| compound | space group | case | theory | remark | result | lab value |
|---|---|---|---|---|---|---|
| SiSeS | P2₁/c, no. 14 | - | optB86b-vdW | - | ρ_calc 3.09 g/cc; decomposition energy (negative if stable) 7 meV/atom | SiSeS (phase not stated): density = 2.67 g/cm³ (orthorhombic, shock-synthesised, X-ray density) |
| Cu2MgSiTe3S | Cm | (010) surface | RPBE | on (010), next to Cu | RPBE activation energy for H₂ dissociation from the gas phase 0.958 eV; RPBE transition-state energy for H₂ dissociation 0.96 eV | - |
| orthorhombic SnAg₃ | - | - | the RPA on formation and cohesion (on r²SCAN's orbitals) | from white Sn | RPA-calculated E_form -0.04 eV per atom | formation enthalpy = -0.0486 eV per atom (extrapolated from measurements at 327 to 427 K, at 298 K, by electromotive force measurements) |
| copper cadmium indium sulfide CuCd₂InS₄ | I4̄2m, no. 121 | - | HSE06 | - | calculated E_gap 1.5 eV | - |
| Ta-W compound TaW₃ | Immm, no. 71 | (112) facet | r2SCAN | - | surface energy σ 3.4 J m-2 | - |
| layered perovskite Ta₂SrK₂O₇ | - | - | r2SCAN | - | ε_∞ (r2SCAN) 3.84 | - |
| tantalum nickel sulfide Ta₂NiS₆ | C2/m, no. 12 | - | r²SCAN+rVV10 | - | K_0 48 GPa | - |
| Au2TeS | Cm | - | r²SCAN+rVV10 | - | total magnetic moment per atom 0.0 μB per atom | - |
| Ta3Si2 | P4/mbm | - | r2SCAN | - | calculated E_gap 0.0 eV | - |
| Ca-Cd-Pb compound Ca₄Cd₃Pb | Im3̄m, no. 229 | - | r²SCAN+rVV10 | - | modulus of rigidity (G) 29 GPa; elastic modulus 70 GPa | - |
| ScZrOs2 | Fm-3m | (110) surface | the study of adsorption in HSE06+D4 (starting from r²SCAN's structures) | - | HSE06-D4 adsorption energy of CO -3.24 eV | - |
| Cu2HgAlS4 | I-42m | - | r²SCAN+rVV10 | - | atomic volume 20 Å³/atom | - |